DFT results

Task: estimate the rVV10 result for TiMoS₃Te [#156].
Answer: heat of formation -0.91 eV/atom

Task: estimate the HSE03 result for PdNiAuIn [#47] ((001) biaxial strain, ε = -2%) (remark: doubtful).
Answer: mean Fermi speed 6.321 10⁵ m/s

Q: What does HSE06 give for Ca3Al [P-6m2]?
A: The bulk modulus K is 21 GPa.

Q: What does r2SCAN give for InMoO₄F [#12] (+3% strain applied along the [001] axis)?
A: The lattice parameter along the a axis is 9.082 angstrom, the cell parameter along the b axis is 7.107 angstrom, the D_calc is 4.035 g cm⁻³, the average nearest-neighbor distance ⟨d_NN⟩ is 1.860 angstrom, the shortest F–neighbor distance in the first coordination shell is 2.107 angstrom and the maximum first-shell F–neighbour separation r_max is 2.117 angstrom.

Q: What does r2SCAN give for Li₂TlAsBr₆ [#148]?
A: The D_calc is 4.129 g cm⁻³, the average nearest-neighbor distance ⟨d_NN⟩ is 2.737 angstrom, the lattice parameter along the a axis is 6.768 angstrom, the c-axis lattice parameter is 23.50 angstrom and the average distance from the Br site to its 3 nearest neighbors is 2.719 angstrom.

Task: estimate the WC result for CsLaSe₂ [#164].
Answer: electron effective mass m* 0.64 mₑ

Task: estimate the HSE06+D3(BJ) result for GaSe [#12].
Answer: cell volume per atom 23.6 Å^3/atom
Experiment gives GaSe (P63/mmc) a volume of 24.13 Å³/atom (diffraction).

Task: estimate the r2SCAN+SOC result for Mo₈SiGe₃ [#89].
Answer: near-Fermi-level density of states (DOS, window half-width ≈ 0.4 eV) 0.763 states/eV per atom

Task: estimate the PBEsol result for ZnCdSe₂ [#115].
Answer: calculated band gap 0.72 eV
Measurements on ZnCdSe2 (alloy, F-43m) find a band gap of 2.1 eV (experimental value quoted from Adachi's 2009 compilation).

Q: What does PBEsol give for In₂BNP₂ [#8] (-1.5% strain applied along the [001] axis)?
A: The near-Fermi-level density of states (DOS, window half-width ≈ 0.2 eV) is 0.054 states/eV per atom, the strain energy E_s is 1.274 meV atom⁻¹ and the tension-positive uniaxial stress is -1.642 GPa.

Q: What does r2SCAN give for HgAlAsSe [R3m]?
A: The D_calc is 6.167 g cm⁻³, the average nearest-neighbor distance ⟨d_NN⟩ is 2.458 angstrom, the lattice parameter along the a axis is 4.131 angstrom, the c-axis lattice parameter is 20.85 angstrom and the average distance from the Hg site to its 4 nearest neighbors is 2.671 angstrom.

Task: estimate the HSE06+D3(BJ) result for In₂Si₄O₁₁ [#2].
Answer: cell volume per atom 14.6 Å^3/atom

Task: estimate the r2SCAN result for Sc₂InGaO₆ [#164] (-3% uniaxial deformation along [0001], cell otherwise fixed).
Answer: calculated minimum direct band gap 2.788 eV

Task: estimate the r2SCAN result for Sr₂SeH₂ [#139] (applied [110]–[001] shear of +2.25%).
Answer: strain energy E_s 0.552 meV atom⁻¹ and shear stress component 0.390 GPa

Q: What does PBEsol give for Ta₂SiGe [#65] (remark: without LO-TO splitting)?
A: The highest optical phonon frequency at Γ is 405 cm-1.

Q: What does r2SCAN give for GaGeO₃ [#162]?
A: The heat of formation is -1.82 eV/atom.

Q: What does PET-OMAD-S (machine-learned potential) give for CaAgI₅Br [#1]?
A: The cell volume per atom is 36.6 Å^3/atom.

Task: estimate the PET-OMAD-S+D3(BJ) (machine-learned potential) result for YTeI [#59] (remark: without LO-TO splitting).
Answer: highest optical phonon frequency at Γ 191 cm-1

Q: What does r2SCAN give for AgGaTe2 [R3m]?
A: The min. optical phonon freq. at Γ (imag. as negative) is 30.70 cm-1.

Task: estimate the HSE06 result for ScTaO₄ [#109] (using the GaTaO₄ cell parameters).
Answer: calculated minimum direct band gap 5.283 eV

Task: estimate the HSE06 result for Cd₂Pb₂STe₃ [#156] (using the Cd₂Hg₂STe₃ cell parameters).
Answer: calculated band gap 1.03 eV

Task: estimate the HLE17 result for Ag₂MnGeS₄ [#82].
Answer: magnetic moment 0.00 μB per atom

Task: estimate the r2SCAN result for Bi₂TaNbO₈ [#3].
Answer: min. optical phonon freq. at Γ (imag. as negative) 55.19 cm-1, average ε_∞ 6.013 and polarization-averaged long-wavelength refractive index 2.452

Q: What does r2SCAN give for Cd₂ZnO₃ [#9] (at p = 2.5 GPa)?
A: The lattice parameter along the a axis is 5.909 angstrom, the cell parameter along the b axis is 10.43 angstrom, the c-axis lattice parameter is 5.853 angstrom, the D_calc is 6.543 g cm⁻³, the average nearest-neighbor distance ⟨d_NN⟩ is 2.030 angstrom and the shortest Zn–neighbor distance in the first coordination shell is 1.953 angstrom.

Task: estimate the r2SCAN result for 4H-Ag ((0001) biaxial strain, ε = -1%) (remark: without LO-TO splitting).
Answer: highest optical phonon frequency at Γ 168 cm-1

Q: What does LDA give for half-Heusler HfPdSn ((111) biaxial strain, ε = +2.4%)?
A: The calculated minimum direct band gap is 1.087 eV.

Q: What does r2SCAN+D3(BJ) give for GaCl [#63] (+1.6% uniaxial deformation along [001], cell otherwise fixed) (remark: doubtful: it relaxed to a cell whose proportions differ from the given one's by over 8%)?
A: The min. optical phonon freq. at Γ (imag. as negative) is 62.51 cm-1.

Task: estimate the PBEsol+DMFT result for HfTiSi [#139].
Answer: maximum dynamically screened moment of a d shell in the paramagnetic state 0.296 μ_B, maximum instantaneous local moment of a d shell 1.655 μ_B and quasi-particle mass in units of the bare band mass 1.235

Q: What does HSE06 give for Y₃Sc₂InN₆ [#12]?
A: The lattice parameter along the a axis is 10.54 angstrom, the cell parameter along the b axis is 4.749 angstrom, the c-axis lattice parameter is 6.663 angstrom, the D_calc is 5.832 g cm⁻³, the average nearest-neighbor distance ⟨d_NN⟩ is 2.289 angstrom and the lattice angle β of the conventional cell is 108.4 °.

Task: estimate the PET-MAD-S 1.6 (machine-learned potential) result for CdZn₄S₄Se [#160].
Answer: min. optical phonon freq. at Γ (imag. as negative) 31.45 cm-1

Q: What does r2SCAN give for ZrNi₅ [#65]?
A: The heat of formation is -0.21 eV/atom.
Measurements on ZrNi5 (F-43m) find a formation enthalpy of -209.9 kJ/mol (powder, calorimetry).

Q: What does r2SCAN give for Sr₂Li₂CoO₂S₂ [#139] (remark: doubtful: the cell isn't fully relaxed)?
A: The magnetic moment is 0.30 μB per atom.